Calculated properties

PBEsol predicts that WC-type NbN (space group P-6m2) (at 3 GPa) (remark: doubtful) has a free-carrier plasma energy in the ab plane of 1.823 eV and a c-axis Drude plasma frequency of 1.455 eV. Measurements on NbN (Fm-3m) find a plasma energy of 8.89 eV (film, Drude-Lorentz fit to a published dielectric function) and a plasma energy of 7.17 eV (film, 295 K, Drude-Lorentz fit to published optical spectra).